{"formula": "CaRhGa3", "sg": "I4mm", "xc": "rSCAN", "computed E_gap [eV]": 0.00}
{"formula": "RbNa2AuO2", "sg": "Pnnm", "xc": "HSE06 hybrid DFT", "computed E_gap [eV]": 3.48}
{"formula": "In3 Pd2", "sg": "P3̄m1", "case": "-2.4% uniaxial strain along [0001]", "xc": "r2SCAN+SOC", "computed E_gap [eV]": 0.00}
{"formula": "FeSi-type RuSi", "sg": "P213", "case": "+1.5% biaxial strain in the (001) plane", "xc": "HSE12s", "computed E_gap [eV]": 0.64, "expt.": "unstrained RuSi (P213): band gap 0.26 eV (electrical transport)"}
{"formula": "Mo3 Ru4 Ti1", "sg": "P6̄m2", "xc": "HSE06 hybrid DFT", "computed E_gap [eV]": 0.00}
{"formula": "Ni1 Ru2 Y3", "sg": "P4/mmm", "case": "+2% biaxial strain in the (110) plane", "xc": "TASK", "computed E_gap [eV]": 0.00}
{"formula": "ordered Sr₀.₈Ba₀.₂S", "sg": "I4/mmm", "xc": "evGW@r2SCAN", "computed E_gap [eV]": 4.19}
{"formula": "CsCdYF6", "sg": "P312", "case": "on the lattice of RbCdYF6", "xc": "r2SCAN meta-GGA", "computed E_gap [eV]": 5.90}
{"formula": "ordered Ga₀.₂₅Al₀.₇₅As₀.₇₅Sb₀.₂₅", "sg": "P3m1", "case": "+2.4% biaxial strain in the (0001) plane", "xc": "HSE06 hybrid DFT", "computed E_gap [eV]": 0.73}
{"formula": "Al2 C1 N1 Ti2", "sg": "Imm2", "xc": "HSE06 hybrid DFT", "computed E_gap [eV]": 0.00}
{"formula": "high-pressure orthorhombic iron tetraphosphide", "xc": "LDA+U", "computed E_gap [eV]": 1.04, "expt.": "FeP4 (monoclinic, P21/c): band gap 0.32 eV (300 K, thermal gap, twice the resistivity activation energy, resistivity vs temperature)"}
{"formula": "Mo1 Sn1 Ti2", "sg": "P4/mmm", "xc": "MS-B86bl", "computed E_gap [eV]": 0.00}
{"formula": "CsRbH2S2", "sg": "Pm", "xc": "HISS", "computed E_gap [eV]": 4.70}
{"formula": "C1 N1 Nb1 Zr1", "sg": "R3m", "xc": "HSE06 hybrid DFT", "computed E_gap [eV]": 0.00}
{"formula": "Ba1 Hf3 Se8 Sr1", "sg": "Cm", "xc": "vdW-DF-cx", "computed E_gap [eV]": 1.27}
{"formula": "Ag1 Bi2 In2 Pd1", "sg": "F222", "xc": "PBEsol+DMFT", "computed E_gap [eV]": 0.00}
{"formula": "HgTe", "sg": "F-43m", "case": "-2.4% biaxial strain in the (001) plane", "xc": "CAM-B3LYP", "computed E_gap [eV]": 2.13, "expt.": "unstrained HgTe (F-43m): band gap 0 eV (a semimetal, at an unstated temperature)"}
{"formula": "hexagonal cadmium(II) selenide", "case": "+1% biaxial strain in the (10-10) plane, other dimensions held", "xc": "HSE06 hybrid DFT", "computed E_gap [eV]": 1.50, "expt.": "unstrained CdSe (hexagonal, P63mc): band gap 1.74 eV"}
{"formula": "lithium niobate-type magnesium titanium trioxide", "case": "+2% biaxial strain in the (10-10) plane, other dimensions held", "xc": "HSE06 hybrid DFT", "computed E_gap [eV]": 5.09, "expt.": "unstrained MgTiO3 (R-3): band gap 3.7 eV (298 K)"}
{"formula": "K1 S2 Y1", "sg": "R3̄m", "case": "+2% biaxial strain in the (11-20) plane", "xc": "r2SCAN meta-GGA", "computed E_gap [eV]": 2.71, "expt.": "K1 S2 Y1 (R-3m): optical gap 4.01 eV (at room temperature, from photoluminescence excitation spectra, on an Eu-doped single crystal)"}
{"formula": "Bi1 Co1 Se1", "sg": "Pmn2₁", "xc": "DFT-LDA", "computed E_gap [eV]": 0.00}
{"formula": "Mg2Cd3HgSe6", "sg": "P3m1", "xc": "HISS+SOC", "computed E_gap [eV]": 1.52}
{"formula": "NiRu3Cu8", "sg": "P-3m1", "case": "on the lattice of Co3NiCu8", "xc": "PBEsol+SOC", "computed E_gap [eV]": 0.00}
{"formula": "Li1 Na1 Se2 Zn1", "sg": "Cm", "xc": "GW (G₀W₀@PBE)", "computed E_gap [eV]": 2.55}
{"formula": "Cu5 Ni1", "sg": "P4/mmm", "xc": "HSE06 hybrid DFT", "computed E_gap [eV]": 0.00}
{"formula": "ScPt6Al", "sg": "P4/mmm", "xc": "WC", "computed E_gap [eV]": 0.00}
{"formula": "Ag1 Cu1 Ti4", "sg": "P4/mmm", "xc": "HISS", "computed E_gap [eV]": 0.00}
{"formula": "N1 Pt6 Zn2", "sg": "P4/mmm", "case": "on the lattice of Ni6Zn2N", "xc": "HSE06 hybrid DFT", "computed E_gap [eV]": 0.00}
{"formula": "Rh1 Ta2 W1", "sg": "Fm3̄m", "xc": "HSE06 hybrid DFT", "computed E_gap [eV]": 0.00}
{"formula": "Rb3SeO4F", "sg": "P-43m", "xc": "HSE06 hybrid DFT", "computed E_gap [eV]": 5.98}
{"formula": "Cd1 Mg2 Zr2", "sg": "I4/mmm", "xc": "optB86b-vdW", "computed E_gap [eV]": 0.00}
{"formula": "ordered Zr₀.₂₅Ti₀.₇₅Zn", "sg": "P4mm", "xc": "HSE06 hybrid DFT", "computed E_gap [eV]": 0.00}